First-principles data

[PBEsol+D3(BJ)] rhombohedral cadmium dichloride (CdCl2) [R-3m], sheared by +4.5% between the [1-100] and [0001] axes: calculated band gap = 3.33 eV [experimental value: unstrained CdCl2 (R-3m): band gap = 6.4 eV (single crystal, near-normal-incidence reflectance)]
[HSE06@PBE] LaAlTa2Se8 [C2]: calculated band gap = 0.88 eV
[HSEsol] orthorhombic Se5 Ta1 V1 [Pmm2]: calculated band gap = 0.86 eV
[PBE0] monoclinic Br3 Cl3 La2 [Pm], sheared by +1.8% between the [010] and [001] axes: calculated band gap = 5.72 eV
[HSE06+D3(BJ)] ReSTe [F-43m]: calculated band gap = 0.64 eV
[DFT-r2SCAN] tetragonal Ba3 P2 S1 Zn1 [P4/mmm], at a pressure of 1 GPa: calculated band gap = 0.49 eV
[DFT-PBE] tetragonal O6 Pb1 Sr2 Zr1 [P4/mmm]: calculated band gap = 0.63 eV
[DFT-PBEsol] Sc3GaN4 [Cmmm], on the lattice of Sc3InN4: calculated band gap = 0.52 eV
[DFT-HSE06] tetragonal aluminum orthoniobate (AlNbO4) [P-4m2]: calculated band gap = 3.68 eV
[PBE0@PBE] monoclinic Cd1 Mg1 Se6 Zn4 [C2]: calculated band gap = 3.03 eV
[DFT-PBEsol] rhombohedral Ge3 O8 Si1 [R-3], +1.6% [1-100] uniaxial strain, lateral dimensions fixed: calculated band gap = 1.39 eV
[DFT-PBE] orthorhombic zirconium(IV) oxide (ZrO2) [Pbca]: calculated band gap = 3.87 eV [experimental value: ZrO2 (phase not stated): band gap = 5.8 eV]
[DFT-PBEsol] Zn3InAlO6 [R3m], at 10 GPa: calculated band gap = 0.00 eV
[optB88-vdW] trigonal Ge4 Si1 Sn3 [P3m1], -3.6% biaxial strain parallel to (11-20): calculated band gap = 0.00 eV
[DFT-PBE] NbNiSi2 [Pmm2]: calculated band gap = 0.00 eV
[DFT-PBEsol] HgZnAl6 [P4/mmm], -1.2% biaxial strain in the (110) plane: calculated band gap = 0.00 eV
[PBE0] HgZnTe2 [P-4m2]: calculated band gap = 1.57 eV
[HSE06@PBE] fluorite calcium difluoride, +3% [001] uniaxial strain, lateral dimensions fixed: calculated band gap = 9.24 eV [experimental value: unstrained CaF2 (Fm-3m): band gap = 12.1 eV (bulk)]
[DFT-PBEsol] tetragonal Al11 Ti3 W2 [P4mm], -2.4% [110] uniaxial strain, lateral dimensions fixed: calculated band gap = 0.00 eV
[HSE06@PBE] wurtzite magnesium telluride, -3% biaxial strain parallel to (0001): calculated band gap = 3.23 eV [experimental value: unstrained MgTe (β, wurtzite, P63mc): band gap = 3.49 eV (direct)]
[DFT-HSE06] ZnWO4, sheet, +2% biaxial strain in its plane: calculated band gap = 4.92 eV
[rev-vdW-DF2] tetragonal stannous sulfide (SnS) [P4/nmm]: calculated band gap = 0.27 eV [experimental value: SnS (Pnma): band gap = 1.07 eV]
[DFT-PBE] SnPt4Se10, sheet, +1% biaxial strain in its plane: calculated band gap = 1.11 eV
[DFT-PBEsol] tetragonal Ba3 O7 Ru2 [I4/mmm]: calculated band gap = 0.00 eV
[RPBE] orthorhombic Hf1 O5 W1 [Pmn21], +2% (010) biaxial strain, out-of-plane dimension fixed: calculated band gap = 0.84 eV
[DFT (LDA)] tetragonal Ge1 Nb1 S8 Si1 Y1 [I-4m2], -3% biaxial strain parallel to (001): calculated band gap = 0.78 eV
[r2SCAN+D3(BJ)] cubic copper(II) sulphide (CuS) [Fm-3m]: calculated band gap = 0.00 eV
[DFT-PBEsol] rhombohedral trimanganese tellurate (Mn3TeO6) [R-3], -0.5% strain applied along the [11-20] axis: calculated band gap = 0.00 eV [experimental value: Mn3TeO6 (R-3): optical gap = 2.6 eV (from a plot for an indirect gap, at room temperature, by diffuse reflectance, on a powder)]
[DFT (LDA)] trigonal lanthanum yttrium sulfide (LaYS3) [P3m1]: calculated band gap = 1.88 eV [experimental value: LaYS3 (P21/m): band gap = 2.0 eV (at an unstated temperature)]
[TPSS] hexagonal Cu4 Si2 Zr3 [P-62m], with the lattice vectors of Zr3Cu4Ge2: calculated band gap = 0.00 eV
[PBE0@PBE] trigonal Mo2 S2 Se1 Te1 [P3m1], +1% strain applied along the [0001] axis: calculated band gap = 1.59 eV
[optB88-vdW] trigonal Hf3 S4 Se2 [P-3m1]: calculated band gap = 0.63 eV